DFT results

* ZnCd2MgTe4 (I-4, #82): HSE06 theoretical energy gap 2.1 eV
* ZrCa2O4 (Pbam, #55): DD-r2SCANH with spin-orbit coupling theoretical energy gap 6.7 eV
* CaZnC2O6 (P-4n2, #118): HSE06 theoretical energy gap 5.8 eV
* Sn2TiO4 (P42/mbc, #135): HSE06 theoretical energy gap 1.9 eV [experiment: band gap = 1.5 eV (powder, surface photovoltage spectroscopy)]
* Ni5Pt2Ge (Immm): r²SCAN theoretical energy gap 0.0 eV
* Na13Nb4O17 (P-1): HSE06 theoretical energy gap 2.9 eV
* Ge4Si5O18 (C2, #5): HSE06 theoretical energy gap 6.6 eV
* V3Gd4O4Se5 (R-3m, #166): HSE06 theoretical energy gap 2.6 eV
* Mg2Bi2Ca2O9 (P-3c1, #165): HSE06 theoretical energy gap 3.3 eV
* Be2Sn3Se3S3Cl4 (P2/m): DD-r2SCANH with spin-orbit coupling theoretical energy gap 2.2 eV
* BiGe7O15F (P1, #1), no spin: HSE06 theoretical energy gap 4.9 eV
* hydrated lime (Ca(OH)2) (P-3m1, #164): HSE06 theoretical energy gap 6.1 eV
* PtCu6Te6 (P-31m, #162): HSE06 theoretical energy gap 0.0 eV
* NiCu17P9 (I-4m2): r²SCAN theoretical energy gap 0.0 eV
* HfZnY2Rb4O8 (Cmce, #64): HSE06 theoretical energy gap 4.7 eV
* Sn2Al3Ru8Ta3 (Pm-3m, #221): r2SCAN+rVV10 theoretical energy gap 0.0 eV
* SnPdSi22O48 (C2/m, #12): r2SCAN0 theoretical energy gap 4.7 eV
* Ca2MgTe3 (P63/mmc): DD-RSH-CAM with spin-orbit coupling theoretical energy gap 2.6 eV
* Au2YCa2O4Cl (P-3m1, #164): HSE06 theoretical energy gap 3.8 eV
* alpha-selenium(IV) oxide: G0W0 with spin-orbit coupling theoretical energy gap 5.8 eV
* gallium orthoarsenate (GaAsO4) (I-4, #82): HSE06 theoretical energy gap 5.7 eV
* Ti2WAl (Fm-3m): r²SCAN theoretical energy gap 0.0 eV
* InPb2Te2Br (Immm, #71): HSE06 theoretical energy gap 0.6 eV
* ZnHgSeS (R3m, #160): HSE06 theoretical energy gap 0.7 eV
* barium aluminum tantalate (Ba2AlTaO6) (P-3m1, #164): HSE06 theoretical energy gap 5.0 eV
* Al2(CN2)3 (R-3c): HSE06 theoretical energy gap 4.2 eV
* Li3LaC3N6 (R3c, #161): HSE06 theoretical energy gap 4.7 eV
* AlFe3Si5 (Cmm2, #35): r²SCAN theoretical energy gap 0.0 eV
* PtScP (F-43m, #216): r²SCAN theoretical energy gap 0.4 eV
* Ca2GaNbO6 (P21/c): HSE06 theoretical energy gap 5.4 eV
* In2BaSe4 (Pnma, #62): HSE06 theoretical energy gap 1.2 eV [experiment: In2BaSe4 (Fddd): band gap = 2.62 eV (single crystal, 11 K, optical energy gap)]
* PbTiO4 (P2/c): HSE06 theoretical energy gap 3.0 eV